Simulation summary

Compound & Space group & Case & Method & Remark & Result & expt. \\
\hline
monoclinic Hf₃Ti₅N₈ & P2/m & - & DFT (PBEsol) & - & average volume per atom 10.1 Å3/atom & - \\
Cd2InPO2 & I4/mmm & - & r2SCAN meta-GGA & - & mean density of states in a window of roughly ±0.2 eV centred on EF 0.080 states/eV per atom & - \\
rhombohedral Mg₃ZnO₄ & R-3m & - & DFT (PBE) & - & average volume per atom 9.7 Å3/atom & - \\
molybdenum diselenide & - & nanosheet & DFT-LDA & - & electron affinity (EA) 3.95 eV & - \\
monoclinic K₂S₂O₄ClF & Pm & -2% uniaxial strain along [100] & DFT (PBEsol) & - & average volume per atom 20.0 Å3/atom & - \\
tetragonal TiTaNb₅N₇ & I4mm & +3.6% shear strain between [001] and [100] & PET-OMat-S (machine-learned potential) & - & E(ε) − E(0) 2.985 meV/atom; tangential stress 2.490 GPa & - \\
indium antimonide & - & - & revTPSS & - & average volume per atom 35.1 Å3/atom & volume 33.85 Å³/atom (diffraction) \\
HfTiS₂Se₂ & - & nanosheet, +2.4% uniaxial strain along a shortest lattice vector & DFT (PBE) & - & a 3.687 Å; cell length b 6.198 Å; average distance from each atom to its closest neighbor 2.515 Å; thickness d from the bottommost to the topmost atom 2.997 Å; shortest bond length from Se to its first coordination sphere 2.557 Å; longest Se bond length in the first coordination shell 2.703 Å & - \\
antimony telluride & - & nanosheet, +4% uniaxial strain in its plane, at right angles to a shortest lattice vector & HSE06@PBE & - & calculated minimum direct band gap 1.157 eV & - \\
LaBiAl2O6 & I-42m & at 1.5 GPa & r2SCAN meta-GGA & - & calculated energy gap 3.06 eV & - \\
orthorhombic Ta₂NbGe₆ & C222 & - & revPBE & - & calculated energy gap 0.00 eV & - \\
trigonal Mo₄S₅Se₃ & P3m1 & +2.4% biaxial strain in the (0001) plane, other dimensions held & PBE+D3(BJ) & doubtful: the gap is so narrow that the bands may be inverted & effective mass of electrons 0.74 m0 & - \\